Compound  Space group  Case  measured  Functional  Remark  Calculated band gap [eV]
Al$_6$AsP$_4$Sb  C222, no. 21  -  -  r2SCAN  -  1.50
Ir$_6$NiRh$_4$Ru  P$\bar{1}$, no. 2  -  -  HSE12s  -  0.00
ordered Sr$_{0.5}$Ca$_{0.5}$F$_2$  P4/mmm, no. 123  -3% biaxial strain parallel to (001)  -  LDA  -  6.66
Ba2TlPCl2  P-6m2  +1.5% biaxial strain in the (0001) plane  -  GW (G0W0 from PBE)  -  1.36
I$_2$PdTe  P2$_1$/m, no. 11  +0.75% [100]/[010] shear strain  -  rev-vdW-DF2  doubtful: this method may have relaxed the cell to another structure than the given one  0.00
Ag$_{12}$Ga$_3$Sn  P4/mmm, no. 123  -  -  HSE06  -  0.00
Ca$_3$O$_9$Ti$_2$Zr  P$\bar{3}$m1, no. 164  -  -  HSE06  -  3.86
L12 InNi$_3$  -  +1.8% [110]/[001] shear strain  unstrained InNi3 (P63/mmc): band gap = 0 eV (a metal, no gap)  HISS  -  0.00
A-La$_2$O$_3$  -  -1% biaxial strain parallel to (11$\bar{2}$0)  unstrained La2O3 (P-3m1): band gap = 5.5 eV  PBE0@PBE  -  6.38
FO$_2$Pd  C222$_1$, no. 20  -  -  SCAN+rVV10  -  0.00
ordered Ga$_{0.75}$Al$_{0.25}$P$_{0.5}$As$_{0.5}$  Fmm2, no. 42  (100) plane strained biaxially by +1.5%, remaining dimensions unchanged  -  HSE06  -  1.89
Pb$_5$S$_5$SeSn  Pm, no. 6  uniaxial [100] strain of -2%  -  MS-PBEl  -  0.18